InGa2AlP4 in Pm, -2% uniaxial strain along [001]; HSE06@PBE; calculated E_gap 1.94 eV
Hf2GeSiO8 in Imm2; PBE; directional harmonic mean hole mass ⟨1/mh*⟩⁻¹ 1.783 mₑ
Zn4SSe2Te in I-4; PET-OMAD-S (machine-learned potential); elastic stiffness coefficient c44 37.53 GPa
vanadium(IV) sulfide (VS2), two-dimensional crystal, on the lattice of WS2; WC; magnetic moment 0.28 μ_B/atom
L10 NiFe in P4/mmm, -0.8% uniaxial strain along [001]; PBE; volume 11.3 Å3/atom [expt.: unstrained NiFe (P4/mmm): volume = 11.49 Å³/atom (diffraction)]
molybdenum(IV) selenide (MoSe2), two-dimensional crystal, +2.4% uniaxial strain in its plane, at right angles to a shortest lattice vector; HSE06@PBE; calculated minimum direct band gap 1.798 eV
scandium iron germanide ScFeGe in P-62m; PBE; volume 16.0 Å3/atom
WSSe, two-dimensional crystal, +2% uniaxial strain along a shortest lattice vector; r2SCAN; calculated minimum direct band gap 1.668 eV
titanium niobium silicide TiNbSi4 in F222; PBE; crystal density 4.847 g/cc; mean nearest-neighbor separation 2.552 angstrom; a-axis length 4.819 angstrom; b 8.332 angstrom; unit cell dimension c 8.639 angstrom; mean distance between the niobium site and the 10 closest atoms 2.707 angstrom
Bi3AlN4 in P-43m; PBEsol (remark: doubtful: it includes the strain energy of another functional's geometry); heat of formation 0.43 eV/atom
strontium hafnium titanium oxide Sr2HfTiO6 in P4/mmm, at 4 GPa; LDA; volume 12.2 Å3/atom
CaMnFeBi2 intermetallic in I-4m2; PET-OMat-S (machine-learned potential); volume 23.6 Å3/atom
CdZnSSe in P3m1, +0.75% biaxial strain in the (0001) plane; r2SCAN; lattice strain perpendicular to the (0001) planes -0.556 %
Cd2SeTe in R3m, +2% biaxial strain in the (0001) plane; PBE (remark: without LO-TO splitting); maximum zone-center phonon frequency (no LO-TO splitting) 161 cm^-1
gallium aluminum antimonide GaAl2Sb3 in Imm2; r2SCAN; calculated minimum direct band gap 1.152 eV
vanadium oxide V3O4 in Fd-3m, -1.2% biaxial strain in the (001) plane; PBEsol; volume 10.5 Å3/atom
VW3 in Cmmm, +1% biaxial strain in the (001) plane, other dimensions held; WC; average DOS within approximately ±0.2 eV of the Fermi level 0.485 states/eV per atom
ScTaO4 in P-4m2; LDA; heat of formation -3.50 eV/atom
Ta3W2C5 in R-3m, +1.5% biaxial strain in the (0001) plane; r2SCAN; volume 11.1 Å3/atom
GaAs, sheet; PBE; mean nearest-neighbor separation 2.371 angstrom; vertical distance between the top and bottom atoms 0.000 angstrom; a-axis length 4.107 angstrom; mean distance between the arsenic site and the 3 closest atoms 2.371 angstrom
HfZrO4 in P21/c; PBEsol; speed of sound (shear waves, polycrystal) 3.669 km s⁻¹; θD from the mean sound velocity 524.5 K
GeSiN2O in Cm, -3% uniaxial strain along [100], other dimensions held; PBE; calculated E_gap 3.56 eV
ThHf2O6 in C2/m; PBEsol (remark: doubtful: two programs disagree under PBEsol); directional harmonic mean hole mass ⟨1/mh*⟩⁻¹ 1.493 mₑ
In2NiSn intermetallic in Fm-3m; LDA; lowest ω_opt(Γ) (< 0 if imaginary) -68.52 cm^-1